DFT results

We ran PBE on a (11-20) slab of trigonal NiCoPd (P3m1, No. 156) (6.6 Å slab) and found that its work function φ is 4.53 eV.
Measurements on CrF2 (P21/c) find an ordered moment of 3.96 μB (distorted rutile, for Cr). When monoclinic CrF2 (P21/c, No. 14) is calculated with r²SCAN, the largest local magnetic moment (spin contribution) is 3.763 μB.
When KCl (Fm-3m) is measured, the ionisation energy is 8.72 eV (photoelectric threshold). When a (110) slab of B2 KCl (16.3 Å slab) is calculated with HSE06@PBE, the ionization energy is 6.58 eV.
Experiment gives La2O2S (P-3m1) a formation enthalpy of -1724 kJ/mol (powder, average of compiled experimental values). When hexagonal La2O2S is calculated with r²SCAN (remark: doubtful: it includes the strain energy of another functional's geometry), the ΔH_f is -3.52 eV atom⁻¹.
We ran SevenNet-l3i5+D3(BJ) (machine-learned potential) on BaCa3Zr4O12 (P-42m) and found that its average volume per atom is 13.8 Å³/atom.
When orthorhombic ordered W0.25Mo0.75SeTe (Imm2, No. 44) is calculated with HSE06@PBE, the calculated largest gap near E_F is 1.120 eV and the calculated energy gap between occupied and unoccupied states is 1.120 eV.
We ran revPBE on a (110) thin film of Fe3Ga (around 8 angstroms thick, outermost iron swapped out for ruthenium) and found that its net magnetic moment μ is 0.90 μB per atom.
We ran PBE+D3(BJ) on a Sc substitutional on Mo (Sc_Mo) (site 2 of 2) in orthorhombic Mo3VS8 (Imm2, No. 44) (1 in every 6 substituted) and found that its DOS within ~0.4 eV of E_F is 0.335 states/eV per atom, its spin polarization ratio near the Fermi energy is 3.47 %, its total magnetic moment per cell is 0.431 μB and its largest local magnetic moment (spin contribution) is 0.094 μB.
When HgTe (F-43m) is measured, the volume is 33.85 Å³/atom (diffraction). When cinnabar-type HgTe is calculated with SevenNet-l3i5 (machine-learned potential), the average volume per atom is 33.2 Å³/atom.
When a (110) slab of half-Heusler LuPtBi (F-43m, No. 216) (4.7 Å slab) is calculated with PBE, the work function φ is 3.60 eV.
When a Si substitutional on Al (SiAl) (site 2 of 3) in monoclinic ordered Ga0.4Al0.6As0.6Sb0.4 (Cm, No. 8) (1 in every 9 substituted) is calculated with PBEsol (remark: doubtful), the substitution energy is 1.50 eV.
When ZnTiO3 (R-3) is measured, the formation enthalpy is -309.1 kcal/mol (298 K). We ran SevenNet-0 (machine-learned potential) on ilmenite-type ZnTiO3 and found that its ΔH_f is -2.42 eV atom⁻¹.
We ran PET-OMAD-S (machine-learned potential) on a (11-20) slab of trigonal HfWCN (P3m1, No. 156) (4.5 Å slab) and found that its surface formation energy is 2.85 J m-2.
When In3GaGeTe5 (C2) is calculated with rev-vdW-DF2, the DOS within ~0.4 eV of E_F is 0.401 states/eV per atom.
We ran MACE-MPA-0+D3(BJ) (machine-learned potential) on a neutral S vacancy (VS) (next to 2 Se) in monoclinic SeS (P2, No. 3) (Se-rich environment, 24 atoms per supercell) (remark: doubtful: it relaxed to a cell whose proportions differ from the given one's by over 8%) and found that its ΔE_f is 0.69 eV.
When a Hg substitutional on Ga (HgGa) (site 1 of 3) in rhombohedral ordered Ga1.5Al0.5O3 (R3, No. 146) (1 in every 12 substituted) is calculated with LDA, the total magnetic moment per cell is 1 μB and the largest local magnetic moment (spin contribution) is 0.178 μB.
We ran RPBE on the (100) surface of ZrCuSiAs (P4/nmm) (3.6 Å film) (remark: doubtful: it includes the strain energy of another functional's geometry) and found that its surface formation energy is 1.25 J m-2.
When the (010) surface of In3PAsSb (Cm) (6.5 Å film) is calculated with PBEsol, the ionization energy is 4.90 eV.
When the (001) surface of epsilon-FeSi (P213) (11.1 Å film) is calculated with PBE (remark: doubtful: it includes the strain energy of another functional's geometry), the surface formation energy is 2.38 J m-2.
When a (110) slab of thorite (ThSiO4) (7.6 Å slab) is calculated with r²SCAN+D3(BJ)-ATM, the surface formation energy is 1.38 J m-2.
When the (11-20) surface of La2Al2I (P63/mmc) (4.4 Å film) is calculated with PBEsol, the mean nearest-neighbour (NN) spacing is 2.927 Å, the slab thickness between the outermost nuclei is 2.280 Å and the closest atom–atom distance is 2.577 Å.
When a 2D form of Si4H (H → Br in the outermost H layer) is calculated with LDA (VWN), the calculated bandgap energy is 0.73 eV.
We ran SCAN on B32 LiZn and found that its calculated bandgap energy is 0.00 eV.
When a Ge substitutional on P (GeP) in trigonal Ga3PAs2 (P3m1, No. 156) (biaxially strained by +0.5% in the (0001) plane ({111} in cubic notation), substituted fraction 1/4) is calculated with r²SCAN, the calculated largest gap near E_F is 0.898 eV and the calculated energy gap between occupied and unoccupied states is 0.000 eV.
We ran PBE+D3(BJ) on a 2D form of rhombohedral ordered InTe0.5Se0.5 (R3m, No. 160) (2-layer stack) (remark: doubtful) and found that its CBM depth below vacuum is 4.75 eV.
We ran revTPSS on a (110) thin film of BaTe (around 10 angstroms thick, outermost barium swapped out for strontium) and found that its calculated bandgap energy is 1.69 eV.
When a (10-10) slab of trigonal VMoN2 (P-3m1, No. 164) (9.6 Å slab) is calculated with PBEsol, the DOS within ~0.2 eV of E_F is 0.487 states/eV per atom.
When W3Ge2Si4 (C2/m) is calculated with PBE (remark: doubtful), the DOS within ~0.2 eV of E_F is 0.135 states/eV per atom.
When a (010) slab of orthorhombic CoNiF4 (Cmmm, No. 65) (10.0 Å slab) is calculated with PBE, the ionization energy is 5.95 eV.
When a neutral Co vacancy in CoAl2O4 (Fd-3m) (28-atom cell, from the pure elements) is calculated with LDA, the ΔE_f is 1.93 eV.
When a (001) thin film of CoPd (~9 Å slab cut parallel to {311} of the cubic parent structure, with Rh occupying the outermost Pd sites) is calculated with PBEsol, the DOS within ~0.2 eV of E_F is 1.280 states/eV per atom, the spin polarization ratio near the Fermi energy is -53.28 % and the largest local magnetic moment (spin contribution) is 1.930 μB.
We ran PBE on the (10-11) surface of NiAl4 (R-3m) (4.9 Å film) and found that its work function φ is 4.19 eV.